cubic HfAuGa (F-43m, no. 216); HSE06 hybrid DFT; calculated energy gap: 0.85 eV
tetragonal TaFe2Ni2Zn (P-4m2, no. 115), superlattice with 2/2 periodicity; GGA-PBEsol; Hill shear modulus: 89.13 GPa; E_VRH: 235.1 GPa; ν (Hill average): 0.319; polycrystalline P-wave velocity: 5.506 km/s; vt (polycrystal): 2.840 km/s; Debye temperature from elastic wave velocities: 414.6 K
Sr4AgAuO4F2 (C2/m); HISS+SOC; me*: 0.75 m₀
trigonal YHf2N3 (P-3m1, no. 164); PET-OMat-S (machine-learned potential); formation energy: -1.84 eV per atom
trigonal Ba2SrBi2 (P-3m1, no. 164); GGA-PBEsol; average volume per atom: 43.0 Å³ per atom
monoclinic ordered ZnInAsSe0.5S0.5 (Pm, no. 6), superlattice with 2/2 periodicity; HSE03; calculated energy gap: 0.77 eV
orthorhombic BaLiAs (Cmcm, no. 63); r2SCAN meta-GGA; directional harmonic mean hole mass ⟨1/mh*⟩⁻¹: 0.427 m₀
tetragonal ordered PtPdSi0.5Ge0.5 (P4mm, no. 99), superlattice with 1/1 periodicity; vdW-DF3-opt2 (remark: doubtful: it includes the strain energy of another functional's geometry); formation energy: -0.53 eV per atom
monoclinic Cd3Zn3Se2Te4 (Pm, no. 6); Stillinger-Weber (force field); average volume per atom: 29.0 Å³ per atom
monoclinic ordered Zr0.5Ti0.5O2 (P21/m, no. 11), superlattice with 4/4 periodicity; GGA-PBEsol; average volume per atom: 12.8 Å³ per atom
cubic Fe3Si (Pm-3n, no. 223); DFT-LDA; average volume per atom: 10.5 Å³ per atom [experiment: Fe3Si (Fm-3m): volume 11.34 Å³/atom (diffraction)]
GeBi2S2Te2 (Imm2); GGA-PBEsol; formation energy: -0.14 eV per atom